GaInN3Sc [#156] | LAK | V/N: 11.4 Å3/atom
zeta-C3Nb4, -1% [11-20] uniaxial strain | MACE-MPA-0 (machine-learned potential) (remark: doubtful: the cells may differ in a second way, such as a distortion that only some of them made, so their differences needn't come from the stated change) | V/N: 12.6 Å3/atom
Al2Mg3N4 [#15], -3% [001] uniaxial strain | PET-MAD-S 1.6 (machine-learned potential) | V/N: 10.7 Å3/atom
trigonal tellurium, -1% [1-100] uniaxial strain | PBE+D3(BJ) | V/N: 31.8 Å3/atom; vs observed: unstrained Te (P3121): volume = 33.99 Å³/atom (diffraction)
CHfSiTi [#160], +4.5% equibiaxial strain in (0001) | r²SCAN | V/N: 15.0 Å3/atom
NiTb4Zn [#216] | GGA-PBE | V/N: 24.7 Å3/atom
FeMn5Sn2 [#38] | MACE-MPA-0 (machine-learned potential) | V/N: 14.2 Å3/atom
CsTlCl3 [Fm-3m], +2% uniaxial strain along [111] | GGA-PBE | V/N: 36.5 Å3/atom
beta-quartz silicon dioxide | GGA-PBEsol | V/N: 13.8 Å3/atom; vs observed: volume = 13.23 Å³/atom (diffraction)
Sc2AlP3 [P-6m2], at 10 GPa | GGA-PBEsol | V/N: 16.4 Å3/atom
CaFeLa2O6 [#148] | MACE-MPA-0 (machine-learned potential) | V/N: 13.6 Å3/atom
AsNbSr2Te6 [#164] | GGA-PBEsol | V/N: 30.6 Å3/atom
C2SiW [#156] | GGA-PBEsol | V/N: 11.4 Å3/atom
Co3Cu3W2 [#38] | PET-OMat-S (machine-learned potential) | V/N: 12.2 Å3/atom
TaNbN2 [P-6], +1.5% biaxial strain in the (0001) plane | GGA-PBEsol | V/N: 11.5 Å3/atom
Sn2GeSi [Pmm2] | GFN1-xTB (tight binding) | V/N: 27.6 Å3/atom
SSe3W2 [#31] | MACE-MPA-0+D3(BJ) (machine-learned potential) | V/N: 20.1 Å3/atom
AlSn [#12] | PBE+D3(BJ) | V/N: 22.2 Å3/atom
GeNb3Si3Ta [#6], +2.4% [001] uniaxial strain | GGA-PBEsol | V/N: 16.0 Å3/atom
Mn2O8Ti2Zn [#64] | PBE+U | V/N: 11.8 Å3/atom
CaO6Pb2Te [#225] | GGA-PBE | V/N: 14.6 Å3/atom
Al4As2Ga3Sb5 [#160] | PW91 | V/N: 28.6 Å3/atom
forsterite (magnesium orthosilicate) [#62], under 2.5 GPa pressure | PET-OMat-S+D3(BJ) (machine-learned potential) | V/N: 10.2 Å3/atom; vs observed: Mg2SiO4 (Pnma) at ambient pressure: volume = 10.37 Å³/atom (diffraction)
TiMo [Cmme] | GGA-PBE | V/N: 16.4 Å3/atom